{"formula": "Li2S2SeSn", "sg": "Cmc21, orthorhombic", "xc": "BEEF-vdW", "effective mass of electrons [m₀]": 0.50}
{"formula": "Lu5Cu4Al", "sg": "P4/mmm", "xc": "PET-OMat-S (machine-learned potential)", "Voigt–Reuss–Hill shear modulus [GPa]": 37.73, "VRH Young's modulus [GPa]": 96.90, "second-order elastic constant C11 [GPa]": 113.3, "second-order elastic constant C12 [GPa]": 54.26, "second-order elastic constant C13 [GPa]": 57.70, "second-order elastic constant C33 [GPa]": 107.5}
{"formula": "Al3AsGa4P6", "sg": "R3m, rhombohedral", "case": "biaxially strained by +1% in the (10-10) plane", "xc": "PET-OMAD-S (machine-learned potential)", "V/N [A^3/atom]": 20.9}
{"formula": "Co2Cu5", "sg": "R-3m, rhombohedral", "xc": "PBEsol", "DOS within ~0.2 eV of EF [states/eV per atom]": 0.482, "spin polarization P close to the Fermi level [%]": -34.99, "largest atomic spin magnetic moment [μB]": 1.583}
{"formula": "selenium (Se)", "sg": "R-3m, rhombohedral", "case": "under an applied pressure of 2 GPa", "xc": "PET-OMat-S+D3(BJ) (machine-learned potential)", "V/N [A^3/atom]": 23.0, "measured": "Se (P21/c) at ambient pressure: volume 30.28 Å³/atom (diffraction)"}
{"formula": "Ba5Bi4", "sg": "Cmce, orthorhombic", "xc": "r2SCAN", "remark": "doubtful: the gap is so narrow that the bands may be inverted", "effective mass of electrons [m₀]": 0.56}
{"formula": "Si8TaW3", "sg": "Cmmm, orthorhombic", "xc": "rev-vdW-DF2", "DOS within ~0.4 eV of EF [states/eV per atom]": 0.205}
{"formula": "F6InNiTl", "sg": "P312, trigonal", "xc": "LDA", "magnetization M [μB/atom]": 0.22}
{"formula": "IrMoSi", "sg": "Pnma, orthorhombic", "xc": "HSE06", "remark": "doubtful: it includes the strain energy of another functional's geometry", "enthalpy of formation [eV per atom]": -0.59}
{"formula": "Cd2InNaS4", "sg": "Cm, monoclinic", "xc": "LDA", "enthalpy of formation [eV per atom]": -0.76}
{"formula": "Ga2STe2", "sg": "Imm2, orthorhombic", "case": "biaxially strained by +0.75% in the (100) plane", "xc": "HLE17", "hole conductivity effective mass (directional harmonic mean) [m₀]": 0.643}
{"formula": "Cr3Si-type NiV3", "xc": "r2SCAN", "cell length a [Å]": 4.641, "mass density [g/cm3]": 7.027, "mean nearest-neighbor separation [Å]": 2.389, "shortest V–X distance (X in the first shell) [Å]": 2.321, "maximum first-shell bond length around vanadium [Å]": 2.842, "measured": "a = 4.712 Å (Cr3Si type (A15))"}